Computed values

Calculations on hexagonal Co₆ZrSiGe₅ [No. 183] ((0001) in-plane biaxial strain of -3%) with DFT-LDA yield a theoretical band gap of 0.00 eV.
With r²SCAN, we obtain for orthorhombic YCuOS [No. 25] ((001) in-plane biaxial strain of +0.8%) a theoretical band gap of 0.22 eV.
Calculations on hexagonal TiMoGe₂ [No. 187] (+2.4% (0001) biaxial strain, out-of-plane dimension fixed) with rSCAN yield a theoretical band gap of 0.00 eV.
Calculations on orthorhombic Nb₂O₅ [No. 65] (uniaxial strain ∥ [100]: +0.8%) with HSE06@PBE yield a theoretical band gap of 3.38 eV. Experimentally, unstrained Nb2O5 (phase not stated) has a band gap of 3.4 eV (approximate).
Calculations on orthorhombic HfZr₃O₈ [No. 47] with PW91 yield a theoretical band gap of 3.32 eV.
With WC, we obtain for tetragonal LiHg₃Ga₃Bi [No. 99] a theoretical band gap of 0.00 eV.
Calculations on hexagonal Na₃P [No. 194] with DFT-LDA yield a theoretical band gap of 0.51 eV.
With GGA-PBEsol, we obtain for tetragonal LuPO₄ [No. 141] (using the LuVO₄ cell parameters) a theoretical band gap of 5.19 eV. As measured, unstrained LuPO4 (I41/amd) has an optical gap of 8.6 eV (host exciton creation energy).
Calculations on orthorhombic Nb₂TiHfO₈ [No. 47] with GGA-PBEsol yield a theoretical band gap of 0.00 eV.
With GW (G₀W₀@PBE), we obtain for InOBr [Pmmn] (+4.5% uniaxial strain along [010], other dimensions held) a theoretical band gap of 3.38 eV.
Calculations on rhombohedral Ga₂CS [No. 160] (uniaxial strain ∥ [0001]: +1%) with HSE06@PBE yield a theoretical band gap of 1.78 eV.
With GGA-PBEsol, we obtain for monoclinic Ce₃ZrO₈ [No. 12] ((100) in-plane biaxial strain of -1.5%) a theoretical band gap of 2.04 eV.
Calculations on orthorhombic AuCo₉In₂ [No. 65] (P = 6 GPa) with r²SCAN yield a theoretical band gap of 0.00 eV.
Calculations on tetragonal SrCaCu₂O₄ [No. 139] (+1% (001) biaxial strain, out-of-plane dimension fixed) with PW91 yield a theoretical band gap of 0.00 eV.
Calculations on YAlO3 [Imma] with AM05 yield a theoretical band gap of 4.39 eV.
With DFT-LDA, we obtain for 3R-MoS₂ a theoretical band gap of 0.68 eV.